Simulation summary

According to r2SCAN+rVV10, tetragonal MgGaSe2Br (I-42d) has an energy of formation of -1.11 eV/atom.
At the r2SCAN+U level, monoclinic Na2Mn2Cl7 (C2/m) shows an energy of formation of -1.62 eV/atom.
At the r2SCAN+rVV10 level, triclinic Ag2SbAsS4 (P1) shows an energy of formation of -0.20 eV/atom.
At the r2SCAN meta-GGA level, orthorhombic Ti2CrSi6 (C222) shows an energy of formation of -0.39 eV/atom.
According to r2SCAN meta-GGA, monoclinic Mg2Ga2O5 (C2/m) has an energy of formation of -2.48 eV/atom.
At the r2SCAN meta-GGA level, cubic IrZn (Pm-3m) shows an energy of formation of -0.17 eV/atom.
At the r2SCAN+rVV10 level, Li3Cd2Fe3S8 (Cc) shows an energy of formation of -0.85 eV/atom.
According to r2SCAN meta-GGA, rhombohedral Co3GeO6 (R3) has an energy of formation of -1.40 eV/atom.
According to r2SCAN meta-GGA, orthorhombic BaFeON (Cmce) has an energy of formation of -1.40 eV/atom.
At the r2SCAN+U level, monoclinic FeVO3(OH) (Cc) shows an energy of formation of -1.87 eV/atom.
At the r2SCAN+rVV10 level, orthorhombic Cs5Rb3Ca4Cl16 (Pmc2_1) (non-spin-polarized) shows an energy of formation of -2.55 eV/atom.
According to r2SCAN+rVV10, orthorhombic RbAlTi2O6 (Immm) has an energy of formation of -3.18 eV/atom.
At the r2SCAN+rVV10 level, fluorite-type barium bromide (Fm-3m) shows an energy of formation of -2.53 eV/atom. Experimentally, BaBr2 (Pnma) has a formation enthalpy of -753.1 kJ/mol (298 K).
According to r2SCANh, CuZn2InSe4 (I-42m) has an energy of formation of -0.76 eV/atom.
At the r2SCAN+U level, orthorhombic Fe2ThUO6 (Pmc2_1) shows an energy of formation of -2.90 eV/atom.
According to r2SCAN+U, Cs2NaTiF6 (C2/m) has an energy of formation of -3.36 eV/atom.
At the r2SCAN meta-GGA level, orthorhombic Sr2Ni2O3F2 (Fmmm) shows an energy of formation of -2.27 eV/atom.
At the r2SCANh level, orthorhombic BeWN2 (Pnnm) shows an energy of formation of -0.90 eV/atom.
According to r2SCAN meta-GGA, orthorhombic perovskite sodium zinc fluoride has an energy of formation of -2.77 eV/atom. As measured, NaZnF3 (Pnma) has a formation enthalpy of -1344 kJ/mol (powder, 298 K, solution calorimetry in nitric acid).
At the r2SCAN+rVV10 level, orthorhombic copper silver selenide (AgCuSe) (Pnma) shows an energy of formation of -0.11 eV/atom.
According to DFT (PBE), Sr2AuSb (Fm-3m) has an energy of formation of -0.94 eV/atom.
At the r2SCAN+rVV10 level, tetragonal KNaNbOF5 (P4/nmm) shows an energy of formation of -3.25 eV/atom.
At the r2SCAN+rVV10 level, monoclinic Na3Mg2(CN2)2(N3)3 (C2/m) shows an energy of formation of -0.40 eV/atom.
According to r2SCANh, orthorhombic DyCuS2 (Pnma) has an energy of formation of -1.66 eV/atom.